Computed values

Within r2SCAN meta-GGA, a (0 1 0)-oriented YNbO4 surface (P2/c) (film thickness 10.8 Å) is found to have an electron affinity (EA) of 3.77 eV.
Al3GaP2As2 (Pm) was studied in PET-OMAD-S (machine-learned potential), where its incompressibility equals 74 GPa.
The (11-20) face of greenockite (CdS) (film thickness 10.5 Å) was studied in r2SCAN meta-GGA, where its ionization potential (IP) equals 6.34 eV. Experiment gives CdS (P63mc) an ionisation energy of 7.26 eV (photoemission).
Within DFT-LDA, a (0 0 1)-oriented GaSb surface (Pa-3) (film thickness 11.3 Å) (remark: doubtful: it includes the strain energy of another functional's geometry) is found to have a surface formation energy of 0.52 J/m^2.
Bromine on the chlorine site in B1 NaCl (1 of 16 replaced) was studied in HSE06@PBE, where its computed largest energy gap near the Fermi level equals 6.304 eV and its computed E_gap (HOMO-LUMO) equals 6.304 eV. In the lab, undoped NaCl (Fm-3m) shows a band gap of 9.0 eV (approximate value).
Within r2SCAN meta-GGA, the (0001) surface of Li2AgP (P63/mmc) (7.7 Å film) is found to have an ionization potential (IP) of 2.10 eV.
Ag6Cr2O8BrCl (P4mm) was studied in PET-MAD-S 1.6 (machine-learned potential), where its incompressibility equals 60 GPa.
The (10-10) surface of wurtzite GaP (P63mc) (6.7 Å film) was studied in r2SCAN meta-GGA, where its computed electronic band gap equals 1.83 eV. When GaP (P63mc) is measured, the band gap is 2.19 eV (nanostructure, film, 10 K, photoluminescence excitation).
The neutral germanium vacancy (site 1 of 3) in SnGe3Si8 (P3m1) (cell size N_atoms = 36) was studied in DFT (PBE), where its average outward displacement of the defect's nearest neighbors equals -0.313 Å and its maximum atomic displacement in the host lattice equals 0.338 Å.
a (0001)-oriented Zr2Ta3 surface (R-3m) (film thickness 9.8 Å) was studied in EAM (force field), where its surface formation energy equals 1.86 J/m^2.
Within DFT-LDA, Ge2SiC (P-4m2) is found to have an average DOS within approximately ±0.4 eV of the Fermi level of 0.061 states/eV per atom.
Within PW91, a (11-20)-oriented ScInN2 surface (P3m1) (film thickness 5.3 Å) is found to have an electron affinity (EA) of 3.54 eV.
Within PET-OMat-S (machine-learned potential), Ga2AlAs3 (Pm) is found to have an E_form of -0.38 eV atom⁻¹.
Within r2SCAN meta-GGA, a neutral Ta vacancy (next to 4 As and 2 P) in Ta2AsP (Imm2) (36-atom cell) is found to have an average DOS within approximately ±0.4 eV of the Fermi level of 0.333 states/eV per atom.
Within HSE06@PBE, CsZnBr3 (P6_3/mmc) is found to have a computed electronic band gap of 4.54 eV.
An atomically thin sheet of SnGeS4 was studied in DFT (PBEsol), where its ionization potential (IP) equals 6.46 eV.